{"compound": "ZrHg₃Se₂Br₆", "space_group": "P2₁/c, #14", "experiment": "a = 7.02, c = 13.51 Å (diffraction, on the paper's own axes); ZrHg3Se2Br6 (phase not stated): density 6.16 g/cm³ (calculated from lattice parameters, X-ray density)", "method": "HSE06", "lattice parameter a [angstrom]": 7.215, "unit-cell edge length b [angstrom]": 7.814, "cell parameter along the c axis [angstrom]": 13.74, "calculated density [g/cm³]": 5.702, "average nearest-neighbour interatomic distance [angstrom]": 2.586, "β angle of the conventional unit cell [deg]": 90.27}
{"compound": "Pd₂Co₅Fe₃", "space_group": "P3m1, #156", "method": "r2SCAN", "lattice parameter a [angstrom]": 2.607, "cell parameter along the c axis [angstrom]": 20.65, "calculated density [g/cm³]": 9.218, "average nearest-neighbour interatomic distance [angstrom]": 2.510}
{"compound": "Cu₂AgI₄", "space_group": "P4̄2m, #111", "system": "-1% biaxial strain in the (110) plane", "method": "r2SCAN", "lattice parameter a [angstrom]": 5.980, "cell parameter along the c axis [angstrom]": 6.295, "calculated density [g/cm³]": 5.478, "average nearest-neighbour interatomic distance [angstrom]": 2.615, "d_min(I–first shell) [angstrom]": 2.586, "longest I–neighbour distance in the first coordination sphere [angstrom]": 2.783}
{"compound": "CuAgCs₂Br₆", "space_group": "I4/mmm, #139", "system": "+3% biaxial strain in the (001) plane", "method": "r2SCAN", "lattice parameter a [angstrom]": 7.726, "cell parameter along the c axis [angstrom]": 11.25, "calculated density [g/cm³]": 4.534, "average nearest-neighbour interatomic distance [angstrom]": 2.724, "d_min(Cs–first shell) [angstrom]": 3.876, "longest Cs–neighbour distance in the first coordination sphere [angstrom]": 3.934}
{"compound": "Al₃GaN₄", "space_group": "P4̄3m, #215", "method": "PBEsol", "lattice parameter a [angstrom]": 4.407, "calculated density [g/cm³]": 4.011, "average nearest-neighbour interatomic distance [angstrom]": 1.902}
{"compound": "BeCdHgSe3", "space_group": "P3m1", "method": "HSE06", "lattice parameter a [angstrom]": 4.109, "cell parameter along the c axis [angstrom]": 10.27, "calculated density [g/cm³]": 6.181, "average nearest-neighbour interatomic distance [angstrom]": 2.442, "d_min(Se–first shell) [angstrom]": 2.183, "longest Se–neighbour distance in the first coordination sphere [angstrom]": 2.635}
{"compound": "Zr₂Hf₂C₃O", "space_group": "R3̄m, #166", "system": "at 10 GPa", "method": "r2SCAN", "lattice parameter a [angstrom]": 3.252, "cell parameter along the c axis [angstrom]": 31.70, "calculated density [g/cm³]": 10.15, "average nearest-neighbour interatomic distance [angstrom]": 2.261, "d_min(O–first shell) [angstrom]": 2.349, "longest O–neighbour distance in the first coordination sphere [angstrom]": 2.349}
{"compound": "Co₃CrSb₄", "space_group": "P3̄m1, #164", "system": "spins parallel", "method": "PBEsol", "lattice parameter a [angstrom]": 3.883, "cell parameter along the c axis [angstrom]": 10.40, "calculated density [g/cm³]": 8.757, "average nearest-neighbour interatomic distance [angstrom]": 2.557}
{"compound": "Cr₂Sc₂CSi₂", "space_group": "C2/m, #12", "system": "at 16 GPa", "method": "r2SCAN", "lattice parameter a [angstrom]": 10.05, "unit-cell edge length b [angstrom]": 3.372, "cell parameter along the c axis [angstrom]": 6.504, "calculated density [g/cm³]": 4.769, "average nearest-neighbour interatomic distance [angstrom]": 2.107, "d_min(Cr–first shell) [angstrom]": 1.840}
{"compound": "Sn₅GaMg₄", "space_group": "P4/mmm, #123", "system": "+1% uniaxial strain along [110]", "method": "r2SCAN", "lattice parameter a [angstrom]": 3.339, "cell parameter along the c axis [angstrom]": 20.99, "calculated density [g/cm³]": 5.397, "average nearest-neighbour interatomic distance [angstrom]": 3.141, "d_min(Ga–first shell) [angstrom]": 3.138, "longest Ga–neighbour distance in the first coordination sphere [angstrom]": 3.339}
{"compound": "FeSi-type cobalt monosilicide", "experiment": "a = 4.438 Å (B20 (FeSi type)), density 6.65 g/cm³ (cubic)", "method": "r2SCAN", "lattice parameter a [angstrom]": 4.383, "calculated density [g/cm³]": 6.864, "average nearest-neighbour interatomic distance [angstrom]": 2.293, "d_min(Co–first shell) [angstrom]": 2.293, "longest Co–neighbour distance in the first coordination sphere [angstrom]": 2.696}
{"compound": "CS2", "space_group": "P42/mnm", "experiment": "CS2 (Cmce): density 1.554 g/cm³", "method": "HSE06+D3", "lattice parameter a [angstrom]": 5.433, "cell parameter along the c axis [angstrom]": 6.283, "calculated density [g/cm³]": 1.363, "average nearest-neighbour interatomic distance [angstrom]": 1.541, "d_min(C–first shell) [angstrom]": 1.541, "longest C–neighbour distance in the first coordination sphere [angstrom]": 1.541}